We ran PET-OMat-S (machine-learned potential) on Mg3Pt2 (P-3m1) and found that its isotropic shear modulus μ (Hill approximation) is 36.34 GPa, its VRH-averaged elastic modulus E is 95.42 GPa, its C11 is 129.4 GPa, its C12 is 64.20 GPa, its C13 is 55.34 GPa and its C33 is 157.7 GPa. When BaEu4Y4 (I4/mmm) is calculated with PBEsol+U+SOC, the average DOS within approximately ±0.2 eV of the Fermi level is 1.441 states/eV per atom, the largest on-site spin moment is 6.801 Bohr magnetons and the maximum absolute local orbital moment is 0.049 Bohr magnetons. When In2HgPt3 (P4/mmm) (+4.5% (001) biaxial strain) is calculated with BEEF-vdW (remark: doubtful: it relaxed to a cell whose proportions differ from the given one's by over 8%), the average DOS within approximately ±0.2 eV of the Fermi level is 0.399 states/eV per atom, the ΔE vs. the undeformed cell is -2.564 meV/atom and the average in-plane stress (tensile positive) is -0.434 GPa. In experiments on InTlTe2 (I4/mcm), the volume is 32.28 Å³/atom (diffraction). We ran DFT-PBEsol on TlSe-type InTlTe2 and found that its mean atomic volume is 31.4 Å3/atom. When AgSrAsS4 (I-4) is calculated with DFT-PBEsol (remark: doubtful: it relaxed to a cell whose proportions differ from the given one's by over 8%), the calculated minimum direct band gap is 1.474 eV. When YHf2Co3 (P4/mmm) is calculated with MS2, the spin polarization near the Fermi level is 43.78 %. We ran TASK on SnHfSr2S6 (P4mm) and found that its calculated Eg is 0.00 eV. We ran DFT-HSE06 on Mn4P3 (C2/m) (at 3 GPa) and found that its magnetic moment per atom is 1.69 μB/atom. We ran PET-OMat-S (machine-learned potential) on Al6CuRu2 (C2/c) (-1.5% [010] uniaxial strain) and found that its ΔE vs. the undeformed cell is 0.784 meV/atom and its uniaxial tensile stress (negative in compression) is -0.791 GPa. When Mo3SnS2Se4Te2 (P3m1) is calculated with HSE06+D3(BJ), the average DOS within approximately ±0.4 eV of the Fermi level is 0.153 states/eV per atom. When Al4C2SSe (I-4) is calculated with SOGGA, the Debye temperature from elastic constants is 582.4 K. We ran TASK on Al4AuCuY6 (I4/mmm) (at the lattice parameters of Sc6CuAuAl4) and found that its average DOS within approximately ±0.4 eV of the Fermi level is 0.427 states/eV per atom.